DFT results

We ran r2SCAN on Hf3ZrO8 (I-42m) and found that its mass density is 9.37 g/cm³, its decomposition energy ΔE_d (compound minus competing phases) is 43 meV atom⁻¹ and its atomization energy per atom is 7.70 eV per atom.

We ran Boltzmann equation in PET-MAD, on a structure that the potential relaxed and DFT didn't on Tl2GaGeAs3O12 (P2_13) (temperature: 300) and found that its mean ratio of phonon linewidth to phonon frequency at 300 K from the Boltzmann equation with MLIP force constants is 36.18 %.

When AuI (F-43m) is calculated with r2SCAN+rVV10, the mean atomic volume is 33 Å³/atom. In the lab, AuI (P42/ncm) shows a volume of 32.48 Å³/atom (diffraction).

When CaPb4Se5 (I4/m) is calculated with Meep, on r2SCAN+rVV10 with the gap of HSE06, the extinction ratio of the wire grid at 365 nm is 46.3 dB and the wire-grid polarizer transmittance at 365 nm is 61 %.

We ran r2SCAN on ZrGeSi (Cmcm) and found that its E_form is -0.6 eV per atom.

We ran r2SCAN on the (110) surface of HoNiZnSi2 (I-4m2) (no spin) and found that its vacuum work function is 4.2 eV.

We ran HSE06 on SrYbZn2O4 (P2_1/c) and found that its calculated lowest direct bandgap is 0.33 eV.

When a (120)-oriented CdGaAlSiAs4 surface (P222_1) is calculated with r2SCAN, the ionisation energy is 5.3 eV.

When GaV4N3 (P6_3/mmc) is calculated with LDA, the E_form is -1.2 eV per atom.

When Bi2Nb3Te5 (R3m) is calculated with r2SCAN+rVV10, the E_form is -0.4 eV per atom.

When V3O4 (I4_132) is calculated with r2SCAN, the mass density is 4.99 g/cm³, the decomposition energy ΔE_d (compound minus competing phases) is 48 meV atom⁻¹ and the atomization energy per atom is 6.13 eV per atom.

We ran r2SCAN+rVV10 on Na3Te2I (P6_3/mmc) and found that its modulus of elasticity in shear is 10 GPa and its elastic modulus (E) is 24 GPa.

We ran r2SCAN on ScHf7Os8 (Pm-3m) and found that its modulus of elasticity in shear is 127 GPa and its elastic modulus (E) is 321 GPa.

When full-Heusler ScCo2Sn is calculated with r2SCAN, the net spin moment is 0.0 Bohr magnetons per atom. Experiment gives ScCo2Sn (Fm-3m) a saturation moment per atom of 0.255 μB (at 4.2 or 5 K).

We ran r2SCAN on Li2Pt3Ga (P-3m1) and found that its mass density is 14.10 g/cm³, its atomization energy per atom is 4.57 eV per atom and its DOS at the Fermi level is 0.132 per eV per atom.

When Pb3AuSbS5 (Cm) is calculated with rev-vdW-DF2, the mean atomic volume is 26 Å³/atom.